trigonal Sn₃SeTe₂ [P3̄m1], cell parameters taken from Ge₃SeTe₂ / HSE06 / calculated band gap 0.00 eV
ScIr2In [P4/mmm] / PBEsol / density of states within about 0.2 eV of the Fermi level 0.191 states/eV per atom / mean Fermi velocity 5.711 10⁵ m/s / Drude plasma energy (mean over directions) 3.351 eV / Drude plasma energy (in the basal plane) 3.042 eV / Drude plasma energy (along c) 3.896 eV / resistivity times mean free path, ρλ (mean over directions) 28.02 10⁻¹⁶ Ω m²
orthorhombic Mg₅S₃SeTe [Imm2], +6.75% [100]/[010] shear strain / CAM-B3LYP / calculated band gap 5.29 eV
CuO [P42/mmc], +2.4% uniaxial strain along [001] / PET-MAD-S 1.6 (machine-learned potential) / volume 10.7 Å³ per atom; vs lab value: unstrained CuO (C2/c): volume = 10.11 Å³/atom (diffraction)
CrB-type WB, +1.2% uniaxial deformation along [010] / HSE06 (remark: without LO-TO splitting) / highest zone-center phonon 681 cm⁻¹
triclinic AgGaCl₃Br [P1], +2% strain along the [100] axis, no transverse cell relaxation / r²SCAN / lowest optical phonon at the zone centre (negative if imaginary) 26.35 cm⁻¹
rhombohedral CsRbPtH₂ [R3m] / HSE06 / calculated band gap 3.18 eV
trigonal InAlMo₂O₈ [P3̄m1] / PBEsol / calculated smallest direct gap 3.199 eV
tetragonal HfSiO₄ [I4₁/amd] / PET-OMat-S+D3(BJ) (machine-learned potential) / mean lattice thermal conductivity at 300 K 18.35 W/(m K) / lattice thermal conductivity across the c axis at 300 K 17.35 W/(m K) / lattice thermal conductivity along the c axis at 300 K 20.35 W/(m K) / mean lattice thermal conductivity at 300 K with a single isotope of each element 18.48 W/(m K); vs lab value: thermal conductivity = 13.3 W/(m K) (polycrystal, 97.6% dense, 303 K, laser flash and hot disk), thermal conductivity = 11 W/(m K) (polycrystal, 295 K)
α-rhombohedral B, +0.75% uniaxial deformation along [112̄0] / r2SCAN0 / calculated band gap 2.84 eV; vs lab value: unstrained B (β-B, R-3m): band gap = 1.5 eV
tetragonal YHfRuAg [P4mm] / r²SCAN / volume 20.0 Å³ per atom
trigonal RbScMgBr₆ [P312] / MACE-MPA-0 (machine-learned potential) / volume 37.4 Å³ per atom
L12 TiPd3 [Pm-3m], +1% biaxial strain in the (001) plane / r2SCAN-L / volume 15.2 Å³ per atom; vs lab value: unstrained TiPd3 (Pm-3m): volume = 13.94 Å³/atom (diffraction)
half-Heusler ZrIrSb / PET-OMAD-S (machine-learned potential) / volume 20.8 Å³ per atom
Ba2PbGeO6 [P21] / r²SCAN / transverse speed of sound in a polycrystal 2.075 km/s / elastic Debye temperature 261.8 K
PbSnSeTe [Pmm2] / PET-OMat-S (machine-learned potential) / formation energy -0.41 eV per atom
monoclinic RbNaCdO₂ [C2/m] / PBEsol / volume 17.7 Å³ per atom
orthorhombic Fe₃PdB₂ [Fmm2] / PBEsol+DMFT / largest lasting moment of a d shell in the paramagnet 1.743 μB / largest instantaneous moment of a d shell 2.306 μB / mass enhancement of the quasiparticles 3.403
Tl2SnSTe2 [P3m1] / rev-vdW-DF2 / calculated band gap 0.00 eV
trigonal PtTiTe₃S [P3m1], cell parameters taken from PtPdTe₃S / LDA / density of states within about 0.2 eV of the Fermi level 0.775 states/eV per atom / spin polarisation near the Fermi level 47.43 % / largest spin moment on one atom 0.301 μB
trigonal Ga₃Al₃Te₂SeS₃ [P31m] / HSE06+D3(BJ) / electron effective mass 0.45 electron masses
TaNbMn [Ima2] / MACE-MPA-0 (machine-learned potential) / formation energy -0.05 eV per atom
AuNi2Sn [P4/mmm] / PBEsol / density 12.62 g/cm³ / mean distance to the nearest neighbour 2.665 Å / lattice constant a 4.066 Å / lattice constant c 3.446 Å / mean distance from the Ni site to its 12 nearest neighbours 2.735 Å
hexagonal Mg₆CuGa₂ [P6̄2m] / PBEsol / density of states within about 0.2 eV of the Fermi level 0.385 states/eV per atom
SnSiSe4 [I-4] / PBEsol / bulk modulus 17 GPa
CdMnSe2 [Pmm2] / r²SCAN (remark: not the ground state) / lowest optical phonon at the zone centre (negative if imaginary) 31.51 cm⁻¹
CaO, +0.8% uniaxial deformation along [110] / PBEsol / static dielectric constant 15.6; vs lab value: unstrained CaO (Fm-3m): static permittivity = 11.8 (283 K, dielectric measurement at 2 MHz)
NaLi2BiBr6 [R3] / PBEsol / elastic Debye temperature 156.2 K
tetragonal Cs₂SnClBr₅ [I4mm] / PBEsol / lowest optical phonon at the zone centre (negative if imaginary) 28.21 cm⁻¹ / mean electronic relative permittivity 3.517 / long-wavelength refractive index (mean over directions) 1.875
rhombohedral SrTl₂Sb₂ [R3̄m] / r²SCAN / volume 36.0 Å³ per atom
monoclinic Li₂LaBiSe₄ [P2/m] / r²SCAN / formation energy -1.39 eV per atom
tetragonal HfZrTi₂As₂ [I4mm], 5 GPa / PBEsol (remark: without LO-TO splitting) / highest zone-center phonon 373 cm⁻¹